First-principles data

At the rVV10 level, C$_5$H$_6$N$_2$O$_4$ (P$\bar{1}$) shows a computed band gap of 3.1 eV.

According to PBEsol, NaBrF$_6$ (R$\bar{3}$m) (remark: without LO-TO splitting) has a highest zone-center phonon of 569 cm-1.

At the rigid-ion Morse (force field) level, MgTiO$_3$ (R32) (R32 order with 75% unlike pairs) shows a volume of 10 Å³/atom. In the lab, MgTiO3 (R-3) shows a volume of 10.25 Å³/atom (diffraction).

At the PBEsol level, VNiPd (Pmmn) (on the lattice of NbNiPd) shows a density of states within about 0.4 eV of the Fermi level of 1.031 states/eV per atom.

At the HSEsol level, HfZrPdS$_6$ (P1) (-1% biaxial strain in the (010) plane) shows a computed band gap of 1.4 eV.

At the PBEsol+D3(BJ) level, In$_2$GaP$_3$ (C2/m) shows a density of states within about 0.4 eV of the Fermi level of 0.307 states/eV per atom.

According to B1WC, Al$_2$GeS (I$\bar{4}$2d) has a computed smallest direct gap of 2.249 eV and a median energy of the optical transitions of 4.752 eV.

At the HSE06 level, Cu2Ni3Sn2 (Cm) (+4.5% shear strain between [100] and [010]) shows a computed band gap of 0.0 eV.

According to r2SCAN, Zr$_3$Pd$_2$Cu (Cmmm) has a volume of 18 Å³/atom.

According to HSE12s, Cu3VSe4 (Imm2) has a computed band gap of 0.0 eV.

According to r2SCAN, Cu$_5$Sn (R32) (+1.5% shear strain between [1-100] and [0001]) has a computed band gap of 0.0 eV. Measurements on unstrained Cu5Sn (phase not stated) find a band gap of 0 eV (metallic, no gap).

According to r2SCAN, Mn$_5$Ga$_2$Si (I4/mmm) has a density of states within about 0.4 eV of the Fermi level of 0.639 states/eV per atom and a largest spin moment on one atom of 3.693 μB.